| compound | symmetry | case | method | result | experimental value |
|---|---|---|---|---|---|
| Se (selenium) | P3221 | - | PET-OMat-S+D3(BJ) (machine-learned potential) | atomic volume 27.5 A^3/atom | Se (P21/c): volume 29.81 Å³/atom (299 K, diffraction) |
| La6MoO12 | R-3 | (10-10) biaxial strain, ε = -0.75% | GGA-PBEsol | lowest Γ-point phonon frequency excluding acoustic modes (imaginary reported as negative) 83.08 cm^-1; mean electronic dielectric constant ε_∞ 5.072; zero-frequency electronic refractive index (directional average) 2.252 | - |
| Ga3BP4 | Amm2 | - | HSE | a-axis lattice constant 3.690 Å; lattice constant b 7.407 Å; unit-cell parameter c 10.55 Å; density ρ 3.960 g/cm3; average nearest-neighbor distance 2.176 Å | - |
| GeSi8C | R3m | - | r²SCAN | a-axis lattice constant 3.728 Å; unit-cell parameter c 45.93 Å; density ρ 2.787 g/cm3; average nearest-neighbor distance 2.225 Å; shortest center-to-vertex distance in the Si coordination polyhedron 1.912 Å; d_max from Si to its first coordination shell 2.389 Å | - |